- Zr2Pt2Se7Te (No. 156), under +2.4% shear between [1-100] and [11-20]: rev-vdW-DF2 calculated E_gap 0.00 eV
- BaMo2O5 (C2/m), on the lattice of BaTi2O5: DFT (r2SCAN) calculated E_gap 0.00 eV
- Ca2ScSbO6 (No. 225): hybrid DFT (HSE06) calculated E_gap 5.59 eV
- C14H8Se2 (P21/c), -1% biaxial strain in the (100) plane: GW (G0W0@r2SCAN) calculated E_gap 4.10 eV
- MoSeTe, two-dimensional (2D) nanosheet: DFT (LDA) calculated E_gap 1.25 eV
- Ni4V2Ge5 (No. 72), at the lattice parameters of Ti4V2Ge5: DFT (r2SCAN) calculated E_gap 0.00 eV
- CdZn3O4 (P-4m2), -0.75% biaxial strain in the (001) plane: hybrid DFT (HSE06) calculated E_gap 1.80 eV [lab value: CdZn3O4 (alloy, P63mc): band gap 2.46 eV (film, near-band-edge luminescence)]
- YbScRh2Te2 (P-4m2), +1% biaxial strain in the (001) plane: hybrid DFT (HSE06) (remark: 4f levels left out) calculated E_gap 0.00 eV
- CaAl2ZrO6 (R3): hybrid DFT (HSE06) calculated E_gap 6.18 eV
- ZrPdAuIn (No. 216), +2% biaxial strain in (111), no Poisson relaxation: vdW-DF-C09 calculated E_gap 0.00 eV
- PbAg2SnS4 (I222): hybrid DFT (HSE06) calculated E_gap 1.60 eV
- C6H8N2O3 (No. 15), at 1.5 GPa: r2SCAN+D3(BJ) calculated E_gap 3.42 eV
- Hf3ZrO8 (No. 166), at 10 GPa: DFT (r2SCAN) calculated E_gap 4.18 eV
- Co2WSi3 (No. 115), +1.6% biaxial strain in (001), no Poisson relaxation: hybrid DFT (HSE06) calculated E_gap 0.72 eV
- BiO2 (C2/c), +3% biaxial strain in the (001) plane, other dimensions held: hybrid DFT (HSE06) calculated E_gap 2.03 eV [lab value: unstrained BiO2 (C2/c): band gap 2.0 eV (powder)]
- MnPdSeS3 (No. 8), +0.8% uniaxial strain parallel to [010]: M06-SX calculated E_gap 0.00 eV
- InAl4P4Sb (No. 44): DFT-PBEsol calculated E_gap 0.15 eV
- MgCd3Nb4Bi4 (Amm2): DFT (r2SCAN) calculated E_gap 0.00 eV
- Na2TaVS4 (No. 189): r2SCANh calculated E_gap 0.83 eV
- Sr2CN2H2 (No. 164): B1WC calculated E_gap 4.04 eV
- AuPbBi (No. 70): hybrid DFT (HSE06) calculated E_gap 0.00 eV
- MgCd2HgTe4 (No. 156), P3m1-type order, 20% pairs of dissimilar atoms: hybrid DFT (HSE06) (remark: doubtful: two programs disagree under PBEsol) calculated E_gap 1.15 eV
- Hg2SeTe (Pmmn): hybrid DFT (HSE06) calculated E_gap 0.00 eV
- La3Cu2Ge4 (No. 12), -1.2% uniaxial strain parallel to [100]: DFT-PBEsol calculated E_gap 0.00 eV
- Ni5TlP (No. 123): OFR2 calculated E_gap 0.00 eV
- CaCoRh4P2 (Immm), on the lattice of SrCoRh4P2: DFT-PBEsol calculated E_gap 0.00 eV
- ilmenite-type ZnSnO3 (R-3), +1% uniaxial strain along [0001]: PBE0@PBE calculated E_gap 4.03 eV [lab value: unstrained ZnSnO3 (R-3): optical gap 3.7 eV (at an unstated temperature, by optical absorption)]
- C11H6ClO3P (No. 2), at 3 GPa: TASK calculated E_gap 2.79 eV
- CaF2-type NiSi2, (001) plane strained biaxially by +1.5%: DFT-PBEsol calculated E_gap 0.00 eV
- CoCuIn (No. 107), at 4 GPa: DFT-PBEsol calculated E_gap 0.00 eV
- TlSbTe2 (R3m): rMGGAC (remark: doubtful: the gap is so narrow that the bands may be crossed or inverted) calculated E_gap 0.11 eV
- C26H10F2N4S2 (No. 2), at 2 GPa: r2SCAN+D3(BJ) (remark: doubtful: the cell isn't fully relaxed) calculated E_gap 0.49 eV